Simulation summary

compound & space group & case & theory & calculated band-gap energy [eV] & observed \\
\hline
orthorhombic KInOSe & Pmm2, no. 25 & +1.2% [100] uniaxial strain & LAK & 0.00 & - \\
hexagonal PbZnTe$_{2}$ & P6$_{3}$mc, no. 186 & - & HSE06@PBE & 0.95 & - \\
Ge3Si & P-3m1 & +0.8% uniaxial strain along [0001] & GGA-PBE & 0.18 & - \\
tetragonal ordered Sn$_{0.0625}$Ge$_{0.0625}$Si$_{0.875}$ & P$\bar{4}$2m, no. 111 & - & HSE & 0.88 & - \\
orthorhombic W$_{2}$O$_{3}$Se$_{3}$ & Cmm2, no. 35 & 0.5 GPa & PBE+D3(BJ) & 0.00 & - \\
hexagonal ordered In$_{0.25}$Ga$_{0.75}$N & P$\bar{6}$m2, no. 187 & with the lattice vectors of InAl$_{3}$N$_{4}$ & HSE06@PBE & 2.04 & In0.25Ga0.75N (alloy, wurtzite, P63mc): band gap 2.71 eV (film, spectroscopic ellipsometry) \\
monoclinic NaCrO$_{2}$ & C2/m, no. 12 & (001) in-plane biaxial strain of -3% & DFT-LDA & 1.25 & - \\
KScTi2O6 & P4/mmm & - & GGA-PBE & 1.40 & - \\